First-principles data

We ran revPBE on the (10-10) face of ordered PbS0.75Se0.25 (R-3m) (3.7 Å film) and found that its ionization potential is 4.31 eV. When a 2D sheet of WSeTe (P63mc) (1 layer) is calculated with HSE06@PBE (remark: doubtful), the ionization potential is 5.45 eV. When the (11-20) surface of Si2GeSn (R3m) (4.1 Å film, hydrogen-capped) is calculated with MS2, the ionization potential is 5.27 eV. We ran DFT-PBE on the (11-20) face of Sn2Pb3S4Se (R3m) (4.2 Å film) and found that its ionization potential is 4.67 eV. When a neutral vacant O site (site 4 of 5) in a sheet of niobium pentoxide (28-atom cell) is calculated with DFT-HSE06 (remark: doubtful), the ionization potential is 5.32 eV. When the (11-20) surface of Pb2SeTe (R-3m) (4.4 Å film) is calculated with HSE03, the ionization potential is 4.94 eV. When the (11-20) face of ordered Ga0.5Al0.5P (R3m) (9.7 Å film) is calculated with DFT-PBE, the ionization potential is 5.54 eV. We ran PBE+D3 on the (010) surface of BaSeS (Cc) (9.9 Å film) and found that its ionization potential is 4.40 eV. We ran DFT (LDA) on the (0 0 1) face of monoclinic lanthanum tantalate (7.6 Å film) and found that its ionization potential is 5.95 eV. We ran vdW-DF-cx on a sheet of WSTe (P63mc) (1 layer) (remark: doubtful) and found that its ionization potential is 4.52 eV. When the (0 1 0) face of monoclinic calcium carbide-II (8.2 Å film) is calculated with DFT-r2SCAN, the ionization potential is 5.56 eV. We ran DFT (LDA) on the (0 1 0) face of disilicon dinitride oxide (Cmc21) (5.5 Å film) and found that its ionization potential is 6.59 eV. We ran DFT-PBE on the (100) surface of SnO2 (I-4) (10.0 Å film) and found that its ionization potential is 7.93 eV. In the lab, SnO2 (rutile, P42/mnm) shows an ionisation energy of 8.5 eV. We ran DFT-PBE on the (0 0 1) face of B1 calcium oxide (19.4 Å film) and found that its ionization potential is 4.07 eV. When the (100) surface of Si4C (I-4m2) (3.5 Å film) is calculated with DFT-PBEsol, the ionization potential is 4.59 eV. When the (0 1 0) face of ordered Hf0.5Ti0.5O2 (Pc) (5.3 Å film) is calculated with DFT-PBEsol, the ionization potential is 8.01 eV. We ran DFT (LDA) on a (110)-oriented film of cesium chloride (about 14 Å thick, with F for the outermost Cl) and found that its ionization potential is 4.06 eV. We ran PBE+D3 on the (11-20) surface of Cu2InAlO4 (P-3m1) (7.7 Å film) and found that its ionization potential is 4.40 eV. When the (1 0 0) face of tetragonal strontium hafnate (I4/mcm) (5.7 Å film) is calculated with vdW-DF-C09, the ionization potential is 5.10 eV. We ran HSE06+D3(BJ) on the (0 1 0) face of AlTlPAs (Pm) (18.7 Å film) and found that its ionization potential is 5.36 eV. When the (1 1 0) face of ordered Mg0.75Zn0.25O (P4/mmm) (6.4 Å film) is calculated with DFT-HSE06, the ionization potential is 5.93 eV. When the (0 0 1) face of ordered Sn0.5Ge0.5 (Pmma) (6.2 Å film, hydrogen-capped) is calculated with DFT-PBE, the ionization potential is 4.90 eV. We ran PBEsol+D3(BJ) on the (1 0 0) face of AlGa2As3 (Imm2) (10.2 Å film) and found that its ionization potential is 5.10 eV. We ran B3LYP on the (0 1 0) face of monoclinic copper germanium sulfide (5.7 Å film) and found that its ionization potential is 5.97 eV. We ran r2SCAN+rVV10 on a 2D sheet of ordered Sn0.5Ge0.5Bi2Te4 (C2/m) (1 layer) and found that its ionization potential is 5.13 eV. When the (0 1 0) face of SnGeSb2Te5 (Cm) (12.4 Å film) is calculated with DFT-r2SCAN, the ionization potential is 4.66 eV. We ran HSE06@PBE on a 2D sheet of ordered W0.5Mo0.5S1.5Te0.5 (Pmn21) (1 layer) (remark: doubtful) and found that its ionization potential is 6.08 eV. We ran DFT-PBEsol on the (0001) face of α-gallium oxide (9.0 Å film) and found that its ionization potential is 6.95 eV. We ran DFT (LDA) on the (1 0 1) face of bismuth oxyselenide (I4/mmm) (3.7 Å film) and found that its ionization potential is 5.23 eV. As measured, Bi2O2Se (I4/mmm) has an ionisation energy of 5.1 eV (n-type, valence band level). We ran PBE+D3(BJ) on a sheet of AgAlCl4 (C2/m) (2 layers) and found that its ionization potential is 6.47 eV. When the (1 1 0) face of niobium phosphide (I41md) (8.2 Å film) is calculated with revPBE, the ionization potential is 3.80 eV. We ran PBE+D4 on the (111) surface of cubic SrF2 (Fm-3m) (6.7 Å film) and found that its ionization potential is 7.69 eV. When SrF2 (Fm-3m) is measured, the ionisation energy is 10.96 eV (printed as work function, Fermi energy plus half the gap).